Calculated properties

crystal  symmetry  case  method  remark  result  measured
trigonal ordered InSb₀.₂₅As₀.₇₅  P3m1, No. 156  +0.8% biaxial strain parallel to (0001)  SevenNet-l3i5 (machine-learned potential)  -  cell volume per atom 31.5 Å^3/atom  -
CoPdGe2  P21  -  PET-OMat-S (machine-learned potential)  -  softest optical mode frequency at q = 0 (negative if unstable) 75.24 cm-1  -
trigonal Al₂NP  P3m1, No. 156  +1.2% biaxial strain parallel to (0001)  PET-OMat-S (machine-learned potential)  -  cell volume per atom 15.5 Å^3/atom  -
rutile GeO2  P42/mnm  -  DFT-HSE06  -  calculated band-gap energy 3.57 eV  band gap = 4.68 eV (rutile, 10 K, optical absorption)
rhombohedral ordered In₀.₄Ga₀.₆N  R3m, No. 160  -  GFN1-xTB (tight binding)  -  softest optical mode frequency at q = 0 (negative if unstable) 48.48 cm-1  -
monoclinic OsFeNi₆  C2/m, No. 12  +3% biaxial strain parallel to (001)  DFT-r2SCAN  -  net spin moment 1.01 μB/atom  -
hexagonal Li₂Zn  P6/mmm, No. 191  -  WC  -  cell volume per atom 14.5 Å^3/atom  -
tetragonal PbH₂GeO₄  I4̄2d, No. 122  -  HSE06@PBE  -  calculated E_g (direct) 5.342 eV  -
tetragonal ordered MgSe₀.₂Te₀.₈  I4̄, No. 82  -  PET-OMat-S+D3(BJ) (machine-learned potential)  -  C44 16.31 GPa  -
tetragonal PtCo₂Al₆  P4/mmm, No. 123  under an applied pressure of 8 GPa  DFT-PBE  -  ΔV/V -5.618 %  -
orthorhombic SrMgH₄  Cmc2₁, No. 36  under an applied pressure of 4 GPa  HSE06@PBE  -  calculated band-gap energy 3.52 eV  -
orthorhombic MnNiGe  Pnma  +1.2% uniaxial strain along [010]  DFT-PBE  -  cell volume per atom 13.1 Å^3/atom  -
tetragonal ordered Sc₀.₄Ga₀.₄Al₀.₂N  I4̄m2, No. 119  -  DFT-PBE  -  cell volume per atom 12.7 Å^3/atom  -
GaP  -  -  PBEsol+D3  without LO-TO splitting  maximum zone-center phonon frequency (no LO-TO splitting) 368 cm-1  highest zone-centre phonon = 367 cm⁻¹ (zinc blende, Raman spectroscopy)
tetragonal Cu₁₅Al₄  P4/mmm, No. 123  -  EAM (force field)  -  cell volume per atom 12.4 Å^3/atom  -
monoclinic NiCuAl₂  P2/m, No. 10  +1% biaxial strain parallel to (001)  DFT-PBEsol  -  cell volume per atom 12.8 Å^3/atom  -
tetragonal Zr₂HfCN₂  I4/mmm, No. 139  in the unit cell of Ti₂HfCN₂  DFT-PBEsol  -  mean nearest-neighbour (NN) spacing 2.146 Å; ⟨d⟩ from the Zr site to its 6 NNs 2.182 Å  -
In3Sn2  Fmmm  +2.4% biaxial strain in the (001) plane  DFT-PBEsol  -  density of states within about 0.2 eV of the Fermi energy 0.506 states/eV per atom; ⟨σ_∥⟩ (tension positive) 0.550 GPa  -
LuZn3PAs2  P-6m2  +1% uniaxial strain along [0001]  DFT (LDA)  -  average transverse strain -0.100 %  -
monoclinic RuPtNi₂Si₄  Pm, No. 6  -  TPSS  -  density of states within about 0.2 eV of the Fermi energy 0.356 states/eV per atom  -
Sc3Al2N5  R-3m  -  DFT-PBE  -  calculated E_g (direct) 1.291 eV  -
monoclinic LiCu₄BiO₄  C2, No. 5  -1.5% biaxial strain parallel to (001)  DFT-PBEsol  -  a 7.737 Å; b 7.877 Å; unit-cell edge length c 5.545 Å; ρ 6.831 g/cm^3; mean nearest-neighbour (NN) spacing 1.882 Å; shortest Li–X distance (X in the first shell) 1.955 Å  -
ScGaN2  Cm  -0.75% biaxial strain in the (001) plane  PET-OMat-S (machine-learned potential)  -  cell volume per atom 12.9 Å^3/atom  -
tetragonal FeF₂  P4₂/mnm, No. 136  -  DFT-PBEsol  -  cell volume per atom 11.8 Å^3/atom  volume = 12.16 Å³/atom (diffraction)
SiGe2N4  P21/m  +1% biaxial strain in the (001) plane  PET-OMAD-S (machine-learned potential)  -  elastic strain energy 2.700 meV/atom; ⟨σ_∥⟩ (tension positive) 3.625 GPa  -
high quartz (SiO₂)  -  uniaxial strain ε = +0.5% along [0001]  DFT-PBE  -  cell volume per atom 14.0 Å^3/atom  unstrained SiO2 (P6222): volume = 13.23 Å³/atom (diffraction)
rhombohedral AlBiO₃  -  -  DFT-PBE  -  electron effective mass 0.40 mₑ  -
hexagonal GeC  P6₃/mmc, No. 194  under an applied pressure of 1.5 GPa  DFT (LDA)  -  softest optical mode frequency at q = 0 (negative if unstable) 28.92 cm-1  -
cubic AuSn₂  Fm3̄m, No. 225  -  DFT-PBEsol  doubtful  mean Fermi speed 9.537 10⁵ m/s  -
rhombohedral YSc₄N₅  R3̄m, No. 166  -4.5% biaxial strain parallel to (0001)  DFT-PBEsol  -  cell volume per atom 11.0 Å^3/atom  -
monoclinic CdMnS₂  Cm, No. 8  uniaxial strain ε = -0.8% along [010]  DFT-PBEsol  -  a 6.850 Å; b 3.978 Å; unit-cell edge length c 6.547 Å; ρ 4.310 g/cm^3; mean nearest-neighbour (NN) spacing 2.391 Å; shortest S–X distance (X in the first shell) 2.354 Å  -
perovskite BaZrS₃  -  -  DFT-PBEsol  -  d_max from Ba to its first coordination shell 3.398 Å  -